Calculated properties

hybrid DFT (HSE06) predicts that V4ZnC2As (P-6m2) (+1.5% uniaxial strain along [11-20]) has a theoretical E_gap of 0.00 eV. DFT (PBEsol) predicts that IrRh2Fe3Pt2 (Fmmm) has a theoretical E_gap of 0.00 eV. HSE03+SOC predicts that WPtGe (Pnma) has a theoretical E_gap of 0.00 eV. rev-vdW-DF2 gives ordered HfS1.5Te0.5 (C2/m) (+2% uniaxial strain along [010]) a theoretical E_gap of 0.00 eV. DFT (r2SCAN) gives HfFeSb (P63mc) a theoretical E_gap of 0.00 eV. HSE12s gives MnCo3Pd2Ni2 (P-4m2) a theoretical E_gap of 0.00 eV. hybrid DFT (HSE06) predicts that Co3AgCu4 (Pmm2) (on the lattice of Pt3AgCu4) has a theoretical E_gap of 0.00 eV. GW (G0W0@r²SCAN) gives C5H4As2O3Se2 (P-1) (at 2 GPa) a theoretical E_gap of 2.73 eV. HISS predicts that HfTe (P4/nmm) (+2.4% biaxial strain in the (001) plane) has a theoretical E_gap of 0.00 eV. DFT-LDA gives scheelite-type scandium vanadate (-2.4% uniaxial strain along [110]) a theoretical E_gap of 2.26 eV. As measured, unstrained ScVO4 (I41/amd) has an optical gap of 3.49 eV (77 K, lowest band of the luminescence excitation spectrum). hybrid DFT (HSE06) gives Sn4Ge2Se3Te3 (P2/m) (+1% biaxial strain in the (001) plane) a theoretical E_gap of 0.00 eV. TM predicts that lithium orthoantimonate (I4/mmm) has a theoretical E_gap of 2.14 eV. DFT-LDA predicts that Pt2ZnPb2 (P-3m1) has a theoretical E_gap of 0.00 eV. DD-PBE0 gives silver cyanide (R3m) a theoretical E_gap of 5.01 eV. HSE06+D3(BJ) predicts that AgS2TaO7 (Cmcm) has a theoretical E_gap of 3.59 eV. HSE06+D3(BJ) gives xenon difluoride (I4/mmm) a theoretical E_gap of 4.40 eV.